* LaTiAl2O6 (space group P4/mmm): AM05 magnetic moment 0.10 μ_B/atom
* Hg2Cd2S3Se (space group P4/mmm): BEEF-vdW DOS within ~0.2 eV of EF 0.260 states/eV per atom
* krypton (space group Fm-3m), at 2 GPa: LDA E_onset (α = 10 μm⁻¹) 7.901 eV, reflectance at 589 nm 6.487 %, refractive index n (λ = 589 nm) 1.683, imaginary part of the refractive index at 589 nm 0.000, refractive index n (λ = 193 nm) 1.907, imaginary part of the refractive index at 193 nm 0.000 [expt.: Kr (solid, Fm-3m) at ambient pressure: refractive index 1.346 (at 546.1 nm, solid at the triple point)]
* V3FeAl2C2 (space group P3m1), +1% biaxial strain in the (0001) plane: PET-OMat-S (machine-learned potential) mean atomic volume 11.8 Å³/atom
* Y6As2SbBi3 (space group C2/m), at 1 GPa: r²SCAN mean atomic volume 28.4 Å³/atom
* TaTi5Pt2 (space group P-4m2), on the lattice of TaTi5Fe2: PBEsol avg. NN distance rNN 2.496 angstrom, average of the 12 shortest interatomic distances from the Pt site 2.730 angstrom
* CH7N7O4 (space group Pc), at 1 GPa: r²SCAN+D3(BJ) (remark: doubtful) reciprocal of the direction-averaged inverse hole effective mass 4.318 m0
* CsH5P2O8 (space group P-1), +3% biaxial strain in the (100) plane, other dimensions held: AM05 calculated direct band gap 5.828 eV
* Nb2WS4Te2 (space group P3m1): PBEsol+DMFT largest local d moment surviving at long times in the paramagnet 0.269 Bohr magnetons, largest unscreened (instantaneous) d-shell local moment 1.693 Bohr magnetons, mass enhancement factor 1.147
* BaPdSn2 (space group C2/c): r²SCAN formation enthalpy -0.67 eV per atom
* Ru4Al5Ge (space group Cmmm): PBEsol+SOC DOS within ~0.2 eV of EF 0.213 states/eV per atom
* Fe4Co3Mn (space group I4/mmm): PBEsol DOS within ~0.2 eV of EF 0.941 states/eV per atom, DOS spin polarization near EF 23.00 %, largest single-site spin moment (m_max) 2.556 Bohr magnetons
* PbHgSSe (space group P2/m): r²SCAN DOS within ~0.2 eV of EF 0.218 states/eV per atom
* Pb2LaTaO6 (space group R-3): DD-r²SCANH calculated direct band gap 4.455 eV
* CuCNO (space group P63mc): TPSSh E_onset (α = 10 μm⁻¹) 4.160 eV, reflectance at 589 nm 11.39 %, refractive index n (λ = 589 nm) 2.019, imaginary part of the refractive index at 589 nm 0.000, refractive index n (λ = 193 nm) 2.099, imaginary part of the refractive index at 193 nm 0.811
* Ti3MoPd2 (space group P-3m1), at 12 GPa: PBEsol DOS within ~0.4 eV of EF 0.948 states/eV per atom
* AuGaCl4 (space group I-4): GW (G0W0 from r²SCAN) calculated band gap 4.19 eV
* Cu3AsTe4 (space group I-42m): PET-OMat-S (machine-learned potential) (remark: without LO-TO splitting) highest optical phonon frequency at Γ 183 cm⁻¹
* AgCu2O4 (space group Imma): r²SCAN b-axis lattice constant 10.12 angstrom, c-axis lattice parameter 5.856 angstrom, mass density 5.601 g/cm3, avg. NN distance rNN 1.881 angstrom, shortest Cu–X distance (X in the first shell) 1.855 angstrom, distance from copper to the furthest atom in its first coordination sphere 1.858 angstrom
* CdZn4O5 (space group Immm), +3% uniaxial strain along [010]: SevenNet-l3i5 (machine-learned potential) mean atomic volume 11.0 Å³/atom
* YCr2Si2 (space group I4/mmm), +2% biaxial strain in the (001) plane, other dimensions held: TM magnetic moment 0.00 μ_B/atom
* cubic perovskite SrNbO3, -0.8% biaxial strain in the (111) plane: r²SCAN a 4.028 angstrom, mass density 5.806 g/cm3, avg. NN distance rNN 2.178 angstrom, shortest Sr–X distance (X in the first shell) 2.833 angstrom, distance from strontium to the furthest atom in its first coordination sphere 2.864 angstrom, strain along the (111) plane normal 0.844 % [expt.: unstrained SrNbO3 (cubic perovskite, Pm-3m): a = 4.02 Å]
* InGaSSe (space group P63mc): BEEF-vdW mean atomic volume 28.2 Å³/atom
* Sn8S5SeTe2 (space group P2/m): MACE-MPA-0 (machine-learned potential) bulk elastic modulus 41 GPa